Simulation summary

Calculations on Cu3PAs (space group P-6m2) (at 8 GPa) with MACE-MPA-0 (machine-learned potential) yield an average volume per atom of 16.3 Å³ per atom. Calculations on In2GaBN4 (space group Pm, #6) with PET-OMat-S (machine-learned potential) yield an average volume per atom of 12.0 Å³ per atom. With GGA-PBEsol, we obtain for ScBN2 (space group P4/mmm, #123) an average volume per atom of 9.1 Å³ per atom. With GGA-PBEsol, we obtain for TiWO4 (space group Cmmm, #65) (+1.6% axial strain in the [010] direction) an average volume per atom of 10.9 Å³ per atom. With DFT-LDA, we obtain for Ba2ZrTiO6 (space group Fm-3m) an average volume per atom of 13.2 Å³ per atom. With PET-OMat-S (machine-learned potential), we obtain for Sn2CuAg5 (space group Pmm2, #25) (ε_biax = -1% in the (010) plane) an average volume per atom of 18.6 Å³ per atom. Calculations on rock-salt HfN (space group Fm-3m, #225) with r²SCAN yield an average volume per atom of 11.6 Å³ per atom. Experimentally, it has a volume of 11.53 Å³/atom (diffraction). With MACE-MPA-0 (machine-learned potential), we obtain for Co6WTa (space group P-6m2, #187) (ε_biax = -1% in the (10-10) plane) an average volume per atom of 11.8 Å³ per atom. Calculations on GaAl3N4 (space group Pm-3m, #221) (at p = 8 GPa) with PET-OMat-S (machine-learned potential) yield an average volume per atom of 8.5 Å³ per atom. Calculations on omega-Ti (ε_biax = +1.6% in the (11-20) plane) with EAM (force field) yield an average volume per atom of 17.8 Å³ per atom. Experimentally, unstrained Ti (P63/mmc) has a volume of 17.66 Å³/atom (diffraction). With r²SCAN, we obtain for Cu3Au-type MnPt3 an average volume per atom of 15.0 Å³ per atom. Experiment gives it a volume of 14.83 Å³/atom (diffraction). Calculations on AlGa2P3 (space group Cc, #9) (+1.5% axial strain in the [001] direction) with GGA-PBEsol yield an average volume per atom of 20.4 Å³ per atom. Calculations on Sn2Sr3O7 (space group I4/mmm, #139) with GGA-PBEsol yield an average volume per atom of 14.2 Å³ per atom. In experiments on Sn2Sr3O7 (Cmcm), the volume is 14.12 Å³/atom (diffraction). With GGA-PBE, we obtain for SiHfCN (space group P4/mmm, #123) an average volume per atom of 11.0 Å³ per atom. With GGA-PBE, we obtain for ZnK4PAs (space group R3m, #160) an average volume per atom of 36.2 Å³ per atom. Calculations on Ge2SiC (space group P-4m2) (+2% biaxial strain in the (001) plane) with GGA-PBEsol yield an average volume per atom of 16.8 Å³ per atom. Calculations on Sn2ZnMgO6 (space group R3, #146) (ε_biax = -0.75% in the (0001) plane) with GGA-PBEsol yield an average volume per atom of 11.3 Å³ per atom. With r²SCAN, we obtain for Cr2Ta5WN8 (space group C2/m, #12) (non-spin-polarized) an average volume per atom of 10.1 Å³ per atom. Calculations on Ge2As2STe4 (space group R3m, #160) (ε_biax = +2% in the (0001) plane) with DFT-LDA yield an average volume per atom of 25.8 Å³ per atom. With r²SCAN, we obtain for zinc-blende AlN an average volume per atom of 10.4 Å³ per atom. Experimentally, AlN (P63mc) has a volume of 10.43 Å³/atom (diffraction). With PBE+U, we obtain for Ca3TbMn4O12 (space group Pm) an average volume per atom of 11.0 Å³ per atom. Calculations on AlScO3 (space group R3c, #161) with rigid-ion Morse (force field) yield an average volume per atom of 10.0 Å³ per atom. In the lab, AlScO3 (Pnma) shows a volume of 9.30 Å³/atom (293 K, diffraction). With GFN1-xTB (tight binding), we obtain for VMo3S8 (space group Imm2, #44) (+0.5% axial strain in the [001] direction) (remark: doubtful: it relaxed to a cell whose proportions differ from the given one's by over 8%) an average volume per atom of 17.2 Å³ per atom. With GGA-PBE, we obtain for Mn4Cd9In (space group Cmcm) an average volume per atom of 20.5 Å³ per atom. Calculations on In2AlN3 (space group P-3m1) (at 2 GPa) with DFT-LDA yield an average volume per atom of 10.7 Å³ per atom. With GGA-PBEsol, we obtain for Pb4TeSe3 (space group Pm-3m) (-3.6% uniaxial strain along [111]) an average volume per atom of 29.3 Å³ per atom. Calculations on Sc3InO6 (space group Cm, #8) with SevenNet-l3i5 (machine-learned potential) yield an average volume per atom of 12.7 Å³ per atom. Calculations on MgHgSe2 (space group P-4m2) with PET-OMAD-S (machine-learned potential) yield an average volume per atom of 27.4 Å³ per atom. Calculations on MoSeTe (space group R3m) (+1% biaxial strain in the (0001) plane) with PBE+D3(BJ) yield an average volume per atom of 22.0 Å³ per atom. With GGA-PBEsol, we obtain for wurtzite GaN (space group P63mc) (+1% uniaxial strain along [11-20]) an average volume per atom of 11.4 Å³ per atom. In experiments on unstrained GaN (P63mc), the volume is 11.52 Å³/atom (diffraction). With WC, we obtain for CuPt-ordered GaInSb2 an average volume per atom of 32.2 Å³ per atom. With GGA-PBEsol, we obtain for Mg4TeSeS2 (space group Cm, #8) an average volume per atom of 25.8 Å³ per atom.